| Crystal | Symmetry | Case | Method | Calculated band gap Eg [eV] | expt. |
|---|---|---|---|---|---|
| cubic boron nitride | - | -3% axial strain in the [110] direction | HSE06@PBE | 5.57 | unstrained BN (cubic, F-43m): band gap 6.1 eV |
| rock salt lithium chloride | - | +2.4% equibiaxial strain in (001) | GW (G0W0@LDA) | 8.97 | unstrained LiCl (NaCl structure, Fm-3m): band gap 9.4 eV |
| cubic NiP2 | Pa-3 | - | DFT-HSE06 | 0.00 | NiP2 (monoclinic, C2/c): band gap 0.5 eV (polycrystal, thermal gap, extrapolated to 0 K, resistivity versus temperature) |
| chalcopyrite LiGaTe2 | I-42d | - | DFT-HSE06 | 2.37 | band gap 2.41 eV |
| zinc blende ZnO | - | under 6 GPa | DFT-PBEsol | 0.67 | ZnO (zinc blende, F-43m) at ambient pressure: band gap 3.27 eV |
| half-Heusler TiNiSn | F-43m | at 2.5 GPa | DFT-PBE | 0.46 | - |
| InAl2P3 | P3m1 | - | GW (G0W0@LDA) | 1.90 | - |
| NbFeSb | F-43m | at 12 GPa | GW (G0W0@PBE) | 0.36 | NbFeSb (F-43m) at ambient pressure: band gap 0.41 eV (room-temperature FTIR reflectance) |
| zinc blende aluminium phosphide | - | - | DFT-HSE06 | 2.30 | band gap 2.41 eV (adamantine, 300 K) |
| Sc2InN3 | I4/mmm | - | DFT-r2SCAN | 0.95 | - |
| cubic strontium dichloride | - | - | PBE0@PBE | 7.46 | band gap 7.5 eV (Cl K and L2) |
| Pd2CuSb | P3m1 | - | WC | 0.00 | - |
| cubic perovskite CsCdF3 | Pm-3m | - | revPBE | 3.27 | - |
| Ga3P2Sb | I-4m2 | - | HSE06@PBE | 1.18 | Ga3P2Sb (alloy, F-43m): band gap 1.7 eV (film, spectroscopic ellipsometry) |
| ordered Ga0.25Sc0.25In0.5N | I-4m2 | - | DFT-r2SCAN | 0.57 | - |
| YScN2 | P3m1 | lattice fixed to that of YAlN2 | DFT-HSE06 | 3.89 | - |
| SiTiN2 | R-3m | - | vdW-DF-cx | 0.00 | - |
| RuNbN2 | P-3m1 | - | DFT-PBEsol | 0.00 | - |
| La2PSe | P4/mmm | - | DFT-PBEsol | 0.00 | - |
| A15 V3Sn | - | - | LAK | 0.00 | band gap 0 eV (a metal, no gap) |
| ordered Na0.25Li1.75Se | P-43m | - | DFT-PBEsol | 2.91 | - |
| cubic aluminium arsenide | - | lattice fixed to that of GaAs | GW (G0W0@PBE) | 2.05 | unstrained AlAs (F-43m): band gap 2.16 eV (298 K) |
| SrAg2Ge2 | I4/mmm | lattice fixed to that of SrAg2Si2 | DFT (LDA) | 0.00 | - |
| NaLi3H4 | Pm-3m | - | PBE0@PBE | 5.13 | - |